DFT results

Mg2PCl [P-6m2] by PBE+D4 (remark: doubtful) → hole mass (harmonic mean over directions) 0.585 m_e
MnP-type PdSi [Pnma] by WC → density of states within about 0.2 eV of the Fermi level 0.276 states/eV per atom
InAlP2 [P3m1] by PET-MAD-S 1.6 (machine-learned potential) → volume 23.0 Å³/atom
FeCrSiGe [P21], +1% biaxial strain in the (100) plane, other dimensions held by PBEsol → density of states within about 0.2 eV of the Fermi level 0.854 states/eV per atom, spin polarisation near the Fermi level -18.19 %, largest spin moment on one atom 0.801 μB, mean in-plane stress, positive in tension 4.405 GPa
trigonal SnCdCu₂O₄ [P-3m1], +1.5% (0001) biaxial strain by PET-OMat-S (machine-learned potential) → energy relative to the unstrained cell 2.497 meV/atom, mean in-plane stress, positive in tension 1.744 GPa
monoclinic Al₆Ni₅Pd [C2/m], -0.75% (010) biaxial strain by PBEsol → volume 12.1 Å³/atom
rhombohedral ZnMgGe₂O₆ [R3] by rigid-ion Morse (force field) (remark: without LO-TO splitting) → top optical phonon 865 cm-1
Pb₃GeSSe₂Te, 2D slab, uniaxial Δa/a0 = +1.5%, with a the shortest lattice vector by PBE → mean electron mass 0.14 m_e
GeSi2O6 [C2], -2% biaxial strain in the (001) plane by PBE+D3(BJ) (remark: doubtful) → hole mass (harmonic mean over directions) 3.503 m_e
NbC [P63/mmc] by r2SCAN → energy of formation -0.63 eV/atom; vs experimental value: NbC (Fm-3m): formation enthalpy -33.2 kcal/mol (298 K)
tetragonal NiCoSi₄ [P4/mmm], -3.6% (001) biaxial strain by GFN1-xTB (tight binding) → energy relative to the unstrained cell 9.466 meV/atom, mean in-plane stress, positive in tension -2.509 GPa
tetragonal RuCePO [P4/nmm], at a pressure of 10 GPa by PBEsol → lattice constant a 3.922 Å, lattice constant c 7.564 Å, density 8.223 g/cm³, mean distance to the nearest neighbour 2.289 Å, shortest distance from P to its first shell of neighbours 2.293 Å, longest distance from P to its first shell of neighbours 2.293 Å; vs experimental value: RuCePO (tetragonal ZrCuSiAs type, P4/nmm) at ambient pressure: a = 4.027 Å (powder XRD)
orthorhombic CrZn₂Ge₂ [Imm2] by WC → density of states within about 0.2 eV of the Fermi level 0.380 states/eV per atom, spin polarisation near the Fermi level -21.07 %, largest spin moment on one atom 1.965 μB
Bi4Se3Te3, sheet by WC → theoretical band gap 0.74 eV
hcp palladium by PW91 → density of states within about 0.2 eV of the Fermi level 2.290 states/eV per atom
HfSi2N4 [P21/m] by PET-OMAD-S (machine-learned potential) → volume 12.2 Å³/atom
CaPd5 [P6/mmm], +2.25% shear strain between [11-20] and [0001] by rVV10 → density of states within about 0.2 eV of the Fermi level 0.943 states/eV per atom, energy relative to the unstrained cell 1.384 meV/atom, shear stress 1.044 GPa
orthorhombic tin(II) oxide (SnO) [Cmc2₁] by HSE06@PBE → theoretical smallest direct gap 2.402 eV; vs experimental value: SnO (P4/nmm): smallest direct gap 2.27 eV
ScTe2As3Se [R3m] by PBE+D3(BJ) → energy of formation -0.25 eV/atom
hexagonal Ta₂SrBa₃O₉ [P6₃/mmc], -0.8% (10-10) biaxial strain by r2SCAN → mean electron mass 1.36 m_e
monoclinic V₂CrBa₂O₉ [P2₁] by PBE+U → largest spin moment on one atom 1.080 μB
trigonal Hg₂Cd₄S₅Te [P3m1] by PET-MAD-S 1.6+D3(BJ) (machine-learned potential) → energy of formation -0.61 eV/atom
tetragonal Cu₂Ni [I4/mmm] by PBEsol → volume 11.0 Å³/atom
trigonal GeV₃C₃Sn [P3m1] by LDA → density of states within about 0.2 eV of the Fermi level 0.705 states/eV per atom
tetragonal Hf₂CaSrO₆ [P4/mmm] by B3LYP → theoretical smallest direct gap 5.704 eV
InScTe₃, 2D slab by PBE (remark: doubtful) → ionization energy 4.26 eV
Sn3Si5 [Cm], -3.6% uniaxial strain along [100], other dimensions held by LDA (remark: doubtful) → density of states within about 0.4 eV of the Fermi level 0.123 states/eV per atom, energy relative to the unstrained cell 14.39 meV/atom
monoclinic Zn₃SnO₄ [Cm] by PBEsol → volume 13.1 Å³/atom
beta-trisilicon tetranitride [P6₃/m], P63 before optimization by PBEsol → lowest optical phonon at the zone centre (negative if imaginary) 174.3 cm⁻¹, mean electronic relative permittivity 4.307; vs experimental value: electronic permittivity 4
monoclinic AlGa₂Sb₃ [C2/m], +2% (001) biaxial strain by PET-OMat-S (machine-learned potential) → energy relative to the unstrained cell 5.086 meV/atom, mean in-plane stress, positive in tension 1.635 GPa
V₃S₂Se₄, 2D slab, in the Sn₃S₂Se₄ lattice by PBEsol → net moment 0.38 μB/atom
zinc-blende gallium(III) antimonide [F-43m], +3% (001) biaxial strain by MACE-MPA-0 (machine-learned potential) → lowest optical phonon at the zone centre (negative if imaginary) 190.1 cm⁻¹